Calculated properties

Ti2ThO6 [C2/c, #15] was studied in r²SCAN, where its volume equals 12.2 Å³/atom. In experiments on Ti2ThO6 (C2/c), the volume is 12.07 Å³/atom (diffraction).
willemite-II Si3N4 [I-43d] was studied in HSE06@PBE, where its theoretical smallest direct gap equals 5.748 eV. As measured, Si3N4 (Fd-3m) has a band gap of 5.05 eV.
Within r²SCAN, CrNa2O2F [P-3m1, #164] is found to have a theoretical gap between filled and empty bands at the mesh's k-points, which can be wider than the band gap (0 if under 0.1 eV) of 2.53 eV.
Within PET-OMAD-S (machine-learned potential), In3GaSb3As [Amm2] is found to have a formation energy of -0.08 eV/atom.
Within r²SCAN, WTi [Cmmm, #65] (+2% (001) biaxial strain) is found to have a volume of 16.2 Å³/atom.
wurtzite AlAs [P6_3mc, #186] (-3% (10-10) biaxial strain) was studied in AM05, where its volume equals 22.4 Å³/atom. In experiments on unstrained AlAs (F-43m), the volume is 22.67 Å³/atom (diffraction).
Within WC, SnSi2O6 [C2, #5] (-1.5% (001) biaxial strain) is found to have a theoretical smallest direct gap of 3.537 eV.
SrMgF4 [Cmc21] was studied in CHGNet 0.3.0 (machine-learned potential), where its volume equals 13.9 Å³/atom. In the lab, SrMgF4 (P21) shows a volume of 13.31 Å³/atom (298 K, diffraction).
Pt2Mo-type MoNi2 [Immm] (+2% biaxial strain in the (001) plane, other dimensions held) was studied in PET-MAD-S 1.6 (machine-learned potential), where its energy relative to the unstrained cell equals 15.09 meV/atom and its mean in-plane stress, positive in tension equals 9.556 GPa.
Within rigid-ion Morse (force field), TiBaO3 [Amm2, #38] (-2.4% [100] uniaxial strain) (remark: doubtful) is found to have a volume of 12.7 Å³/atom. Measurements on unstrained TiBaO3 (Amm2) find a volume of 12.85 Å³/atom (diffraction).
Within PBE, Mn4Ba3Ge16 [I4/mmm, #139] is found to have a volume of 21.1 Å³/atom.
Within PBE0@PBE, alpha-SnSe (+2.25% [010] uniaxial strain) is found to have a theoretical smallest direct gap of 1.776 eV. When unstrained SnSe (Pnma) is measured, the smallest direct gap is 1.3 eV (bulk).
HgP4 [P4_12_12, #92] (with the lattice vectors of ZnP4) was studied in LDA, where its theoretical band gap equals 0.45 eV.
Within PBE, ordered Sn0.125Si0.875C [P3m1, #156] is found to have a lattice constant a of 3.157 Å, a lattice constant c of 20.74 Å, a density of 3.817 g/cm³ and a mean distance to the nearest neighbour of 1.904 Å.
CdZnS2 [P3m1] was studied in PBEsol, where its lattice constant a equals 3.937 Å, its lattice constant c equals 13.07 Å, its density equals 4.578 g/cm³ and its mean distance to the nearest neighbour equals 2.390 Å.
Within MEAM (force field), Ni6FeCo [Cmmm, #65] (remark: without LO-TO splitting) is found to have a highest zone-center phonon frequency of 308 cm-1.